Within DFT-r2SCAN, zinc-blende cadmium sulfide [F-43m, #216] is found to have a cell volume per atom of 25.5 Å3/atom. Measurements on it find a volume of 24.81 Å³/atom (diffraction). A H_O center (site 1 of 3) in K2S2O5 [P21/m, #11] (1 out of 20) was studied in SevenNet-l3i5 (machine-learned potential), where its ΔE_sub equals 3.50 eV. A V_La⁰ center in lanthanum scandate (LaScO3) [P21/m, #11] (30-atom cell, μi = μi(pure element)) was studied in DFT-HSE06, where its formation enthalpy equals 14.24 eV. Within r2SCAN0, a Ga_Co center in double perovskite Pb2CoTeO6 [C2/m, #12] (1 out of 4) (remark: doubtful: the moment doesn't fit the electron count, so bands are partly filled on this k-mesh) is found to have a calculated largest eigenvalue gap in the neighborhood of the Fermi level of 2.421 eV, a calculated ε(lowest unoccupied) − ε(highest occupied) of 0.000 eV, a total spin moment per cell of 8.5 Bohr magnetons and a highest spin magnetic moment among all atomic sites of 2.735 Bohr magnetons. Within HISS, Li substituting for Zn in Sc3ZnAl2 [P4/mmm] (1 in 4) is found to have a DOS near EF (about ±0.4 eV) of 0.375 states/eV per atom. A P_Se center (next to 3 Mg and 3 Pb) in MgPbSe2 [C2/m, #12] (1 out of 16) was studied in DFT-HSE06 (remark: doubtful: it includes the strain energy of another functional's geometry), where its ΔE_sub equals 2.17 eV. Within r2SCAN+D3(BJ), CdSn5O6 [Pm, #6] is found to have a heat of formation of -1.35 eV atom⁻¹. La2AsSe (110) [P4/mmm, #123] (12.1 Å thick film) was studied in DFT-r2SCAN (remark: doubtful), where its work function φ equals 2.61 eV. SnPt7Al4 [Cm] (close pair) was studied in DFT-HSE06, where its DOS near EF (about ±0.4 eV) equals 0.245 states/eV per atom. Within DFT-PBEsol, a Sr_In center in roquesite (copper indium sulfide) (1 out of 8) is found to have a calculated ε(lowest unoccupied) − ε(highest occupied) of 0.000 eV. An As_Ge center in Mg3PdAl3Ge2 [P-62m, #189] (dopant: As, 8.33%) was studied in DFT-PBEsol, where its DOS near EF (about ±0.4 eV) equals 0.225 states/eV per atom. The (11-20) surface of HgAsP [R3m] (8.7 Å film) was studied in optB88-vdW (remark: doubtful: it includes the strain energy of another functional's geometry), where its surface formation energy equals 0.67 J/m². Within BEEF-vdW, a Ti_Te⁰ center in Na2TiTeO6 [R-3, #148] (40-atom cell, μi = μi(pure element)) (remark: doubtful) is found to have a formation enthalpy of -3.50 eV. Mn substituting for Cu (site 1 of 4) in Ag3Cu7 [R-3m] (14.3% Mn) was studied in BEEF-vdW, where its DOS near EF (about ±0.4 eV) equals 0.390 states/eV per atom, its spin polarization near EF equals -18.31 %, its total spin moment per cell equals 3.586 Bohr magnetons and its highest spin magnetic moment among all atomic sites equals 3.375 Bohr magnetons. Within DFT-HSE06, Sc19SbGe12 [P312, #149] is found to have a DOS near EF (about ±0.4 eV) of 0.437 states/eV per atom. BaCa3Zn4Sn4 [C2/m] was studied in PET-OMat-S (machine-learned potential), where its Debye temperature from elastic wave velocities equals 254.4 K. IrCo4Ni3 [P3m1] was studied in DFT-HSE06, where its calculated energy gap equals 0.00 eV. Within DD-RSH-CAM, a Pd_Nb center in fergusonite yttrium niobate (1 out of 8) (remark: doubtful) is found to have a calculated largest eigenvalue gap in the neighborhood of the Fermi level of 2.615 eV. As measured, undoped YNbO4 (C2/c) has a band gap of 4.1 eV (powder, absorption edge and luminescence excitation). Within DFT-r2SCAN, a Li_Ti center (next to 9 Pd and 5 Ti) in Ti3Pd5 [P4/mmm, #123] (1 out of 12) is found to have a ΔE_sub of 0.59 eV. Within DFT-r2SCAN, HfRuNiZn [Pmmm] is found to have a heat of formation of -0.46 eV atom⁻¹. Within DFT-PBEsol, HfMoN [P4/nmm, #129] is found to have an elastic stiffness c33 of 503.4 GPa, an elastic stiffness c44 of 123.5 GPa, a Voigt-Reuss-Hill Poisson ratio ν_VRH of 0.260, a polycrystalline longitudinal elastic wave velocity vl of 6.234 km s⁻¹, a transverse elastic wave velocity in the polycrystal of 3.551 km s⁻¹ and a Debye temperature from elastic wave velocities of 500.9 K. Within SCAN+rVV10, beta-strontium orthosilicate [P21/c, #14] is found to have a calculated largest eigenvalue gap in the neighborhood of the Fermi level of 5.284 eV and a calculated ε(lowest unoccupied) − ε(highest occupied) of 5.284 eV. An Y_Rh⁰ center in Y2RhSi2 [C2/m, #12] (30-atom cell, μi = μi(pure element)) was studied in DFT-PBEsol, where its formation enthalpy equals 2.91 eV. A Mn_Mg center in orthorhombic magnesium silicon nitride [Pna21, #33] (1 out of 8) was studied in DFT-PBEsol, where its ΔE_sub equals 2.24 eV. Within PET-OMAD-S+D3(BJ) (machine-learned potential), ordered In0.5Ga0.5Se0.75Te0.25 [Pm, #6] is found to have a heat of formation of -0.38 eV atom⁻¹. Within DFT-HSE06, Co8Ni2Pt [C2/m, #12] (remark: doubtful: it includes the strain energy of another functional's geometry) is found to have a mixing energy relative to Co8Ni3 and Co8Pt3 in the C2/m structure of 18.99 meV atom⁻¹. Within DFT-HSE06, a Si_S center (site 4 of 5) in zinc sulfide (ZnS) [Cm, #8] (1 out of 20) (remark: doubtful: it includes the strain energy of another functional's geometry) is found to have a ΔE_sub of 5.13 eV. Au2Sn3 (0001) [P63/mmc, #194] (6.6 Å thick film) was studied in DFT-r2SCAN, where its nearest-neighbor distance averaged over all atoms equals 2.826 Å, its film thickness (nucleus to nucleus) equals 4.557 Å and its minimum atomic pair distance r_min equals 2.768 Å. Within DFT-HSE06, a V_Zr⁰ center in ordered Hf0.5Zr0.5Ni2 [F-43m, #216] (24 atoms per supercell) is found to have a DOS near EF (about ±0.4 eV) of 0.538 states/eV per atom. Within SG4, Ti2IrPdCu2Al2 [P-4m2, #115] is found to have a DOS near EF (about ±0.4 eV) of 0.550 states/eV per atom. A nanosheet of SbTeCl [P3m1, #156] (2-layer stack) was studied in rVV10, where its electron effective mass m* equals 0.20 m0. ordered BaMg0.75Zn0.25 [P4/mmm, #123] was studied in BEEF-vdW, where its DOS near EF (about ±0.4 eV) equals 0.975 states/eV per atom.